Computed values

α-niobium(IV) oxide in No. 88; MACE-MPA-0 (machine-learned potential); atomic volume 12.2 Å³/atom; vs experiment: volume 11.69 Å³/atom (diffraction)
MgYPd in P63/mmc; DFT (LDA) (remark: doubtful: it includes the strain energy of another functional's geometry); structural energy difference relative to the P-62m form 87.33 meV/atom
SnCoMnTi in No. 216; DFT-HSE06 (remark: without LO-TO splitting); highest phonon wavenumber at q = 0 (without LO–TO splitting) 290 cm-1
B1 rubidium fluoride; AM05; atomic volume 23.1 Å³/atom; vs experiment: volume 22.43 Å³/atom (diffraction)